| crystal | space group | case | method | remark | result | expt. |
|---|---|---|---|---|---|---|
| Sc5Mg3Pd2Cd2 | F-43m | - | DFT-r2SCAN | - | ρ 4.72 g/cm³; energy above the convex hull of competing phases 6 meV atom⁻¹; energy of cohesion 3.40 eV per atom; density of states at the Fermi level 0.72 per eV per atom | - |
| Rb2InGaH4 | Pmma | gap: HSE06, wavelength: 589, thickness: 500 | r²SCAN with independent particles and HSE06's gap, at long wavelengths | - | index of refraction n(λ → ∞) at the independent-particle level 2.33; long-wavelength birefringence in the independent-particle approximation 1.012 | - |
| TiCoB | Pmma | NM calculation | DFT-r2SCAN | - | V/N 10 Å³/atom | - |
| Mo2OF4 | Cmmm | - | r²SCAN+U | - | V/N 16 Å³/atom | - |
| YPdSb2 | P4/nmm | NM calculation | DFT-r2SCAN | - | enthalpy of formation -0.9 eV per atom | - |
| Gd2LuRhS6 | P21/c | - | DFT-r2SCAN | the magnetic order is undecided | net magnetization 0.0 μB/atom | - |
| VO | P63/mmc | - | r²SCAN+U | - | ρ 5.57 g/cm³ | VO (Fm-3m): density = 5.758 g/cm³ |
| Lu4Y2O9 | C2/m | - | DD-r²SCANH with spin-orbit coupling | - | calculated band gap Eg 6.5 eV | - |
| KCuO | I4/mmm | - | DFT-r2SCAN | - | V/N 20 Å³/atom | volume = 19.82 Å³/atom (diffraction) |
| Pd2Cu3Zn2 | R-3m | - | DFT-r2SCAN | - | G-modulus 43 GPa; elastic modulus (E) 119 GPa | - |
| beta-K2SO4 | - | - | r²SCAN+rVV10 | - | net magnetization 0.0 μB/atom | - |
| Cs2KSb | F-43m | - | DFT-r2SCAN | - | enthalpy of formation -0.5 eV per atom | - |
| Zr2Fe3Si | R-3m | - | DFT-PBE | - | V/N 14 Å³/atom | - |
| Mg2SiS4 | I-4 | - | DFT-HSE06 | - | calculated band gap Eg 4.0 eV | - |
| Mn3PdB4 | Pmmn | - | DFT-r2SCAN | - | ρ 7.29 g/cm³; energy above the convex hull of competing phases 88 meV atom⁻¹; energy of cohesion 5.14 eV per atom; density of states at the Fermi level 0.34 per eV per atom | - |
| U2Pd2In | P4/mbm | - | DFT-r2SCAN | - | net magnetization 0.0 μB/atom | - |
| YMn6Ga2Al4 | Amm2 | - | DFT-r2SCAN | - | net magnetization 0.0 μB/atom | - |
| MgSn2O5 | Cm | - | r²SCAN+rVV10 | - | net magnetization 0.0 μB/atom | - |
| CuHS | P212121 | - | HSEsol | - | enthalpy of formation -0.3 eV per atom | - |
| CaOs2Si2 | I4/mmm | - | DFT-PBE | - | V/N 17 Å³/atom | - |
| Cs2Ni(PO4)(OH) | P21/m | - | DFT-r2SCAN | - | ρ 4.24 g/cm³; energy above the convex hull of competing phases 30 meV atom⁻¹; energy of cohesion 4.54 eV per atom | - |
| Hf6Zr2Co | Amm2 | - | DFT-r2SCAN | - | ρ 11.32 g/cm³; energy above the convex hull of competing phases 142 meV atom⁻¹; energy of cohesion 5.99 eV per atom; density of states at the Fermi level 1.06 per eV per atom | - |
| Zr5FeSb3 | P63/mcm | - | DFT-r2SCAN | - | maximum atomic magnetic moment μ_max 2.42 μ_B; saturation magnetization 0.00 T; absolute value of the spin polarization at EF 0.0 %; energy advantage of parallel spin alignment over the best alternative arrangement -10 meV per magnetic atom | - |
| NaCr3Se3S2 | P21/m | - | DFT-PBE | - | maximum atomic magnetic moment μ_max 2.59 μ_B; saturation magnetization 0.00 T; energy advantage of parallel spin alignment over the best alternative arrangement -44 meV per magnetic atom | - |
| NaLuF4 | R-3m | - | DFT-r2SCAN | - | V/N 13 Å³/atom | - |
| K2TiSe3 | Cmc21 | - | DFT-PBE | - | V/N 31 Å³/atom | - |
| Sr2LuPaO6 | P21/c | - | DFT-r2SCAN | - | V/N 15 Å³/atom | - |
| NaAgTe | Pnma | - | DFT-PBE | - | net magnetization 0.0 μB/atom | - |
| CaAc2S4 | Pbam | - | DFT-r2SCAN | - | V/N 28 Å³/atom | - |
| LiMnFe2O4 | P1 | - | r²SCAN+U | - | V/N 10 Å³/atom | - |
| CsNa2BeCl5 | I4/mcm | - | r²SCAN+rVV10 | - | ρ 2.80 g/cm³; energy above the convex hull of competing phases 71 meV atom⁻¹; energy of cohesion 3.52 eV per atom | - |
| Fe2GaCrO6 | Pc | - | r²SCAN+U | - | enthalpy of formation -2.0 eV per atom | - |